Calculated properties

Ba2LaTaO6 (R-3)
functional: GGA-PBEsol
directionally averaged hole effective mass (harmonic mean): 1.474 mₑ

tetragonal perovskite PbTiO3, +3% uniaxial deformation along [100]
functional: HSE06 hybrid DFT
computed E_g: 3.2 eV

Ge2HfTiO6 (Amm2)
functional: GGA-PBEsol
remark: doubtful
CBM effective mass: 0.59 mₑ

ScAlAs2 (P3m1)
functional: PET-OMat-S (machine-learned potential)
atomic volume: 26 Å³/atom

WMoSe4, 2D sheet
functional: PW91
computed E_g: 1.6 eV

Al4PAs3 (Amm2)
functional: WC
CBM effective mass: 0.30 mₑ

wurtzite CdTe (P63mc)
functional: r2SCAN meta-GGA
remark: without LO-TO splitting
maximum zone-center phonon frequency (no LO-TO splitting): 143 cm-1
measured: CdTe (F-43m): highest zone-centre phonon 141 cm⁻¹ (Raman scattering)

WMoN2 (P-3m1), +2% equibiaxial strain in (0001)
functional: GGA-PBE
density of electronic states g(E) within roughly 0.2 eV on either side of the Fermi level: 0.461 states/eV per atom
mean magnitude of the group velocity on the Fermi surface: 6.929 10⁵ m/s
avg. in-plane stress (+ = tension): 12.07 GPa

Hf3ZrS8 (P-3m1)
functional: r²SCAN+rVV10
atomic volume: 22 Å³/atom

VP2O7 (P21), +2.4% biaxial strain in the (100) plane
functional: PBE+U
maximum local spin moment: 1.034 Bohr magnetons

ScGa3C3 (P6_3/mmc)
functional: GGA-PBE
stiffness matrix element C33: 242.6 GPa
stiffness matrix element C44: 107.0 GPa

α-PbO2-type SnO2 (Pbcn)
functional: HSEsol
computed direct gap E_g,dir: 2.874 eV
measured: SnO2 (Pbcn): band gap 3.74 eV (film, optical transmission)

CuFeCl4 (Cmmm)
functional: GGA-PBEsol
formation energy per atom: -0.7 eV atom⁻¹

Na2HCl (R-3m)
functional: PET-MAD-S 1.6 (machine-learned potential)
stiffness matrix element C44: 14.98 GPa
Poisson's ratio ν_H in the Hill approximation: 0.244
polycrystalline longitudinal sound velocity: 4.697 km s⁻¹
polycrystalline transverse sound velocity: 2.734 km s⁻¹
Debye temperature from elastic constants: 341.4 K

MgSnH3 (Cmcm)
functional: GGA-PBE
computed E_g: 0.0 eV

Mo3IrO8 (R-3)
functional: GGA-PBE
magnetic moment: 0.4 μB/atom

InGa4YN6 (P3m1)
functional: GGA-PBEsol
CBM effective mass: 0.14 mₑ

MnO (R-3m), -1.5% biaxial strain in the (0001) plane
functional: WC
maximum local spin moment: 4.345 Bohr magnetons
measured: unstrained MnO (AF rB1 (rhombohedrally distorted B1), R-3m): ordered moment 4.45 μB (for Mn)

BaCl2 (Pnma), -3.6% biaxial strain in the (001) plane, other dimensions held
functional: GGA-PBEsol
strain energy: 19.34 meV atom⁻¹
avg. in-plane stress (+ = tension): -3.235 GPa

CdSe (Fm-3m)
functional: WC+SOC
mean magnitude of the group velocity on the Fermi surface: 4.251 10⁵ m/s

α-LiAlO2 (R-3m), +1.5% biaxial strain in the (0001) plane, other dimensions held
functional: HSE06@PBE
computed E_g: 7.9 eV

A15 Ta3Au (Pm-3n)
functional: vdW-DF-cx
density of electronic states g(E) within roughly 0.2 eV on either side of the Fermi level: 1.394 states/eV per atom

InCu7O4 (C2/m)
functional: revPBE
remark: doubtful: it includes the strain energy of another functional's geometry
formation energy per atom: -0.3 eV atom⁻¹

AlB5N6 (P-62m), +3% axial strain along [1-100] at fixed cross-section
functional: DFT-LDA
computed direct gap E_g,dir: 3.596 eV